DFT (PBEsol) gives Zr2As2S (P6_3/mmc, No. 194) a ΔH_f of -0.87 eV atom⁻¹.
DFT (PBEsol) predicts that BaSrTiZrO6 (Pmmm) has a G_Hill of 95.74 GPa and a Hill Young's modulus E_H of 242.3 GPa.
MEAM (force field) predicts that AlN (F-43m) (+1.6% biaxial strain in the (110) plane, other dimensions held) has a strain energy per atom of 8.479 meV/atom and a direction-averaged in-plane stress σ_ip (positive for tension) of 7.867 GPa.
WC gives Nb2Sn2S3Se5 (P3m1, No. 156) (remark: doubtful) an average DOS within approximately ±0.4 eV of the Fermi level of 0.526 states/eV per atom.
PBE+D3(BJ) gives PbF4 (I4/mmm) (remark: without LO-TO splitting) a highest optical phonon frequency at Γ of 569 cm-1.
CHGNet 0.3.0 (machine-learned potential) predicts that MnTe (manganese monotelluride) (Fm-3m, No. 225) has a G_Hill of 16.78 GPa, a Hill Young's modulus E_H of 42.82 GPa, a C11 of 83.49 GPa, a C12 of 5.96 GPa, a C44 of 8.82 GPa and a ν (Hill average) of 0.276. Experiment gives MnTe (F-43m) a Young's modulus of 34 GPa (film, nanoindentation on the).
DFT (PBEsol) gives Cs2LiScCl6 (Fm-3m, No. 225) (P = 4 GPa) a volume per atom of 23.3 Å³/atom. Experimentally, Cs2LiScCl6 (R-3m) at ambient pressure has a volume of 27.66 Å³/atom (diffraction).
DFT-LDA gives Cu2S (P43212) (+1% uniaxial strain along [110], other dimensions held) (remark: doubtful) a harmonic average of the effective mass of holes over crystal directions of 1.067 m_0. In the lab, unstrained Cu2S (α, orthorhombic) shows a hole mass of 1.8 m_e.
DFT (PBEsol) predicts that MgMnSc4Se8 (F-43m, No. 216) has a volume per atom of 23.9 Å³/atom.
rev-vdW-DF2 gives TiAl (Cmmm) (remark: doubtful) an average Fermi velocity of 3.696 10⁵ m/s.
DFT (PBEsol) predicts that ordered Si0.5Sn0.5 (Pm, No. 6) has a density of 4.558 g/cm^3, a ⟨d_NN⟩ of 2.502 angstrom, a lattice parameter a of 7.335 angstrom, a cell length b of 4.210 angstrom, a unit-cell parameter c of 7.364 angstrom and a ∠(a, c) of the conventional cell of 109.8 °.
r2SCAN+rVV10 gives h-BN (P63/mmc) (at 1.5 GPa) an electron band mass of 0.49 m_0.